Within HSE, FeInLa<sub>2</sub>O<sub>6</sub> in #148 (remark: not the ground state; without LO-TO splitting) is found to have a highest-frequency Γ mode without LO–TO splitting of 678 1/cm.

Within r2SCAN+D3(BJ), Na<sub>2</sub>O<sub>3</sub>Te in #150 is found to have a lowest optical-branch frequency at the BZ center (negative for an imaginary mode) of -34.07 1/cm, an average ε<sub>∞</sub> of 2.998, a n<sub>avg</sub> (long-wavelength limit, mean over directions) of 1.731 and an optical birefringence (extraordinary minus ordinary) of -0.101.

Within r²SCAN, Ga<sub>3</sub>P<sub>2</sub>Sb in #8 (remark: without LO-TO splitting) is found to have a highest-frequency Γ mode without LO–TO splitting of 367 1/cm. In the lab, Ga3P2Sb (alloy, F-43m) shows a highest zone-centre phonon of 335 cm⁻¹ (film, Raman scattering).

Within r2SCAN+D3(BJ), GaInSSe in #160 is found to have a harmonic mean of the directional hole effective masses of 0.371 m₀.

Within optB86b-vdW, primitive-mixed CuAu Cu<sub>2</sub>S<sub>4</sub>SnZn is found to have a V/N of 20.0 A^3/atom. In experiments on Cu2S4SnZn (I-4), the volume is 20.02 Å³/atom (293 K, diffraction).

Within WC, Sr4SSe3 in Pmmm (remark: doubtful) is found to have a CBM effective mass of 0.37 m₀.

Within r2SCAN+rVV10, S<sub>2</sub>Sb<sub>2</sub>SnTe<sub>2</sub> in #160 (+0.8% strain applied along the [1-100] axis) is found to have a lowest optical-branch frequency at the BZ center (negative for an imaginary mode) of 17.50 1/cm.

Within r²SCAN, Ga<sub>2</sub>K<sub>2</sub>S<sub>2</sub>SeTe in #6 is found to have a V/N of 32.3 A^3/atom.

Within EAM (force field), AgW<sub>4</sub> in #139 (remark: doubtful: it relaxed to a cell whose proportions differ from the given one's by over 8%) is found to have a K<sub>0</sub> of 258 GPa.

Within rigid-ion Morse (force field), anatase-type O<sub>2</sub>Zr in #141 is found to have a V/N of 14.2 A^3/atom. As measured, O2Zr (P21/c) has a volume of 11.73 Å³/atom (298 K, diffraction).

HfZr5Rh4Cu2 in I4mm was studied in HISS, where its V/N equals 17.4 A^3/atom.

CHfSbTa in #187 was studied in HSE03+SOC, where its V/N equals 16.4 A^3/atom.